How well do first-principles methods describe Dy4CrGa12 (Im-3m)?

Volume: calculated: DFT-r2SCAN 18.61 Å³/atom | measured: 18.53 Å³/atom (295 K, diffraction)